DFT results

Ti3GeC2 in P63/mmc, hexagonal was studied in r2SCAN+rVV10, where its G-modulus equals 142 GPa and its Young's modulus E equals 342 GPa. In experiments on it, the shear modulus is 135 GPa (300 K, resonant ultrasound spectroscopy) and the Young's modulus is 323 GPa (ceramic).